Calculated properties

Calculations on CaMgSi₂Al (space group No. 119) with DFT-HSE06 yield a density of states within about 0.2 eV of the Fermi level of 0.317 states/eV per atom. With PET-OMat-S (machine-learned potential), we obtain for Si (space group Ia-3) (+1.5% biaxial strain in the (110) plane) (remark: metallic, and in good metals electrons carry most of the heat; the lattice part leaves out scattering by electrons, so may be too high) a lowest optical phonon at the zone centre (negative if imaginary) of 157.4 cm⁻¹, a mean lattice thermal conductivity at 300 K of 26.94 W/(m K) and a mean lattice thermal conductivity at 300 K with a single isotope of each element of 27.65 W/(m K). In the lab, unstrained Si (Ia-3) shows a thermal conductivity of 20 W/(m K) (polycrystal, 300 K, measured total). Calculations on TiV₂SiC₄ (space group No. 156) (using the TiMo₂SiC₄ cell parameters) with DFT-HSE06 yield a density of states within about 0.2 eV of the Fermi level of 0.290 states/eV per atom. With BLYP, we obtain for PtCu₃ (space group No. 221) (+2% uniaxial strain parallel to [110]) a density of states within about 0.2 eV of the Fermi level of 0.419 states/eV per atom, a mean Fermi velocity of 6.250 10⁵ m/s, an energy relative to the unstrained cell of 1.619 meV/atom and a uniaxial stress, positive in tension of 1.975 GPa. With M08-HX, we obtain for ordered GaTe₀.₇₅Se₀.₂₅ (space group No. 156) (pressure: 4.5 GPa) a calculated band gap of 2.6 eV. With AK13, we obtain for Na₄HgSb₂ (space group No. 166) a hole mass (harmonic mean over directions) of 1.050 m_e. With DFT-r2SCAN, we obtain for ordered Ga₀.₂₅Al₀.₇₅P₀.₂₅As₀.₇₅ (space group No. 38) a longest distance from As to its first shell of neighbours of 2.465 Å. With r2SCAN+SOC, we obtain for ordered Hf₀.₅Zr₀.₅NbGe (space group No. 107) a formation energy of -0.7 eV per atom. Calculations on BeZn₂STe₂ (space group No. 186) with r2SCAN+D3(BJ)-ATM yield a formation energy of -0.6 eV per atom. With DFT-HSE06, we obtain for MgPbSSe (space group P4/mmm) (on the lattice of MgCdSSe) a lowest optical phonon at the zone centre (negative if imaginary) of 75.81 cm⁻¹. Calculations on Ba₂Ca₂As₂O (space group No. 139) with DFT-PBEsol yield an elastic Debye temperature of 292.7 K. Calculations on TiWMo₂Si₈ (space group No. 123) with MS0 yield a volume of 14 Å³ per atom.